Computed values

crystal & space group & lab value & theory & mean atomic volume [A^3/atom] \\
\hline
zinc-blende GaAs & F-43m & volume 22.59 Å³/atom (diffraction) & DFT-PBE & 24 \\
TaWSi4 & Cmmm & - & PET-OMat-S (machine-learned potential) & 14 \\